cesium silver rhodium chloride (Cs2AgRhCl6) (space group No. 225) by PET-OMat-S (machine-learned potential) -> formation energy per atom -1.33 eV/atom
intermetallic CaAgAl6 (space group No. 123) by r²SCAN -> V/N 19.9 Å³ per atom
intermetallic IrCu3 (space group No. 221) by HSE (remark: without LO-TO splitting) -> highest-frequency Γ mode without LO–TO splitting 239 cm^-1
MgZn3Se3Te (space group P3m1), -1% biaxial strain in the (11-20) plane by HSE -> minimum optical phonon frequency ω_min at the Γ point (imaginary modes negative) 39.48 cm^-1
tantalum molybdenum nitride (TaMoN2) (space group No. 150) by r²SCAN+SOC -> formation energy per atom -0.83 eV/atom
silver lanthanum oxide (AgLaO2) (space group No. 194) by r²SCAN+D4 -> minimum optical phonon frequency ω_min at the Γ point (imaginary modes negative) -48.06 cm^-1, mean electronic dielectric constant ε_∞ 5.197, mean long-wavelength refractive index 2.280, n_e − n_o -0.106
barium gold phosphide (BaAu2P4) (space group No. 70), (010) biaxial strain, ε = +1% by WC (remark: doubtful: the gap is so narrow that the bands may be crossed or inverted) -> calculated energy band gap 0.12 eV
hafnium silicide (HfSi) (space group No. 63) by PET-OMAD-S (machine-learned potential) -> incompressibility 142 GPa
Cd2HgSe3 (space group Cc), +1.5% biaxial strain in the (001) plane by Stillinger-Weber (force field) -> minimum optical phonon frequency ω_min at the Γ point (imaginary modes negative) 59.93 cm^-1
intermetallic Ba2Ni2In (space group No. 166) by PET-OMat-S (machine-learned potential) -> V/N 33.6 Å³ per atom
Pb3Hg2Se3Te2 (space group Cm), on the lattice of Cd3Hg2Se3Te2 by r²SCAN (remark: without LO-TO splitting) -> highest-frequency Γ mode without LO–TO splitting 185 cm^-1
Cu2Ag3 (space group C2/m) by MACE-MPA-0 (machine-learned potential) -> V/N 15.7 Å³ per atom
intermetallic TaMoW8 (space group No. 2) by r²SCAN -> density of states within about 0.2 eV of the Fermi energy 0.367 states/eV per atom
ordered BaTe0.5S0.5 (space group No. 123) by r²SCAN -> mass density 4.630 g cm⁻³, average nearest-neighbor distance 3.389 Å, mean interatomic distance between tellurium and its 6 nearest neighbouring atoms 3.390 Å, mean interatomic distance between sulfur and its 6 nearest neighbouring atoms 3.390 Å
calcium cobalt silicide (CaCo2Si2) (space group No. 139), (001) biaxial strain, ε = +2.4% by r²SCAN -> a 3.959 Å, length of lattice vector c 9.709 Å, mass density 4.674 g cm⁻³, average nearest-neighbor distance 2.438 Å, d_min(Si–first shell) 2.275 Å, longest Si bond length in the first coordination shell 2.275 Å [expt.: unstrained CaCo2Si2 (I4/mmm): a = 3.92, c = 9.92 Å]
SrCaCdAsSb (space group No. 36), +2% uniaxial deformation along [100] by GGA-PBEsol (remark: without LO-TO splitting) -> highest-frequency Γ mode without LO–TO splitting 217 cm^-1